{"compound": "monoclinic Ga₂O₃", "method": "optB88-vdW", "volume per atom [Å^3/atom]": 10.8, "lab value": "volume 10.44 Å³/atom (273 K, diffraction)"}
{"compound": "RbCuZrS₃", "space_group": "Cmcm, orthorhombic", "method": "r2SCAN+D3", "volume per atom [Å^3/atom]": 22.1}
{"compound": "ThOSe", "space_group": "P4/nmm, tetragonal", "method": "r2SCAN", "volume per atom [Å^3/atom]": 19.2, "lab value": "volume 19.10 Å³/atom (diffraction)"}
{"compound": "CoP", "space_group": "Pnma, orthorhombic", "method": "MS2", "volume per atom [Å^3/atom]": 11.3, "lab value": "volume 11.66 Å³/atom (diffraction)"}
{"compound": "tetragonal GdC₂", "method": "r2SCAN", "volume per atom [Å^3/atom]": 14.5}
{"compound": "EuVO₄", "space_group": "I4₁/amd, tetragonal", "method": "vdW-DF2", "volume per atom [Å^3/atom]": 15.1}
{"compound": "cubic FeS₂", "method": "r2SCAN-L", "volume per atom [Å^3/atom]": 13.3, "lab value": "volume 13.24 Å³/atom (diffraction)"}
{"compound": "KB₃O₅", "space_group": "P2₁/c, monoclinic", "method": "r2SCAN+D3", "volume per atom [Å^3/atom]": 11.8}